DFT results

InCuLa in P-62m by r2SCAN => bulk modulus 66 GPa
RhRuTaMg in F-43m by r2SCAN => bulk modulus 214 GPa
RhCoYGe2 in I-4m2 by r2SCAN => bulk modulus 127 GPa
Ca3Ni6Zn2 in Im-3m by r2SCAN => bulk modulus 87 GPa
In5Pd2Zr4 in P2/m by r2SCAN => bulk modulus 100 GPa
ZnMg4Ca5 in P4/mmm by r2SCAN => bulk modulus 28 GPa
InAuPd4 in C2/m by r2SCAN => bulk modulus 164 GPa
Al2Pd9Cr in P4/mmm by r2SCAN => bulk modulus 176 GPa
TiKS2 in R-3m by r2SCAN => bulk modulus 59 GPa
NbAgS4 in P1 by r2SCAN => bulk modulus 27 GPa
Mn3Si2Se6 in P-31c by r2SCAN => bulk modulus 47 GPa
Ni4Sr3P4 in Immm by r2SCAN => bulk modulus 95 GPa
black phosphorus by r²SCAN+rVV10 => bulk modulus 35 GPa [observed: bulk modulus 30.4 GPa (black, 298 K, isothermal)]
Sr4SeS3 in P4/mmm by r²SCAN+rVV10 => bulk modulus 52 GPa
InMg2CuSe4 in Cm by r²SCAN+rVV10 => bulk modulus 55 GPa
Mo5VNb2 in I4/mmm by r2SCAN => bulk modulus 241 GPa
Ba4TeSeS2 in P2/m by r²SCAN+rVV10 => bulk modulus 41 GPa
MgY6Te8 in Fm-3m by r²SCAN+rVV10 => bulk modulus 59 GPa
Zn2Au4Mg2Ba3 in P-3m1 by r2SCAN => bulk modulus 42 GPa
PtY3N in Cmcm by r2SCAN => bulk modulus 104 GPa
Nb2CoS4 in Pnnm by r2SCAN => bulk modulus 101 GPa
CdI2-type titanium ditelluride by r²SCAN+rVV10 => bulk modulus 31 GPa [observed: bulk modulus 28.6 GPa (1T, CdI2-type trigonal, powder, high-pressure synchrotron XRD)]
V9Zn3O16 in C2 by r²SCAN+U => bulk modulus 190 GPa
ScNiBC in P4/nmm by r2SCAN => bulk modulus 187 GPa